Simulation summary

Calculations on sodium tin phosphide (NaSnP) (space group No. 186) with PBE+D3(BJ) yield a volume of 24.6 Å³ per atom.

Calculations on ordered W₀.₂₅Mo₀.₇₅Te₂ (space group No. 25) ((010) in-plane biaxial strain of -1.6%) with HSE06@PBE yield a computed band gap of 1.06 eV.

With PET-OMAD-S+D3(BJ) (machine-learned potential), we obtain for magnesium zinc sulfide (MgZn₂S₃) (space group No. 156) ((0001) in-plane biaxial strain of +3%) (remark: without LO-TO splitting) a highest zone-center phonon frequency of 375 cm⁻¹.

Calculations on KLaZr2O6 (space group Amm2) (at 4 GPa) with LDA yield a computed band gap of 3.13 eV.

Calculations on rubidium silver copper bromide (RbAgCuBr₄) (space group No. 131) ((100) in-plane biaxial strain of +2%) with PBEsol yield a lattice constant c of 9.638 Å, a density of 3.888 g/cm³, a mean distance to the nearest neighbour of 2.607 Å, a shortest distance from Br to its first shell of neighbours of 2.424 Å, a longest distance from Br to its first shell of neighbours of 2.632 Å and a strain normal to the (100) plane of -1.367 %.

With HSE06@PBE, we obtain for open-framework Si (Si24) (space group No. 63) ((100) in-plane biaxial strain of +1.5%) a computed band gap of 1.09 eV. When unstrained Si (open-framework Si24, Cmcm) is measured, the band gap is 1.3 eV (quasidirect).

With HSE06@PBE, we obtain for MoSeS (space group P-3m1) a computed band gap of 1.06 eV. Experimentally, MoSeS (Janus 1H monolayer, P3m1) has an optical gap of 1.75 eV (monolayer, 77 K, photoluminescence).

With PBE+D3(BJ), we obtain for WSTe (space group No. 6) (-3% strain along the [010] axis, no transverse cell relaxation) a density of states within about 0.4 eV of the Fermi level of 0.326 states/eV per atom, an energy relative to the unstrained cell of 10.23 meV/atom and a uniaxial stress, positive in tension of -5.013 GPa.

Calculations on Ge₃C (space group No. 156) with LDA yield a bulk modulus of 103 GPa.

With MS2, we obtain for GeZnO2 (space group P4mm) (remark: doubtful: it includes the strain energy of another functional's geometry) a formation energy of -0.95 eV per atom.

Calculations on Na₆SiWO₈ (space group No. 3) (+1% (100) biaxial strain, out-of-plane dimension fixed) with r2SCAN0 yield a computed smallest direct gap of 5.558 eV.

With r2SCANh, we obtain for benitoite-type TiBaSi₃O₉ ((101̄0) in-plane biaxial strain of +1%) a computed smallest direct gap of 4.613 eV.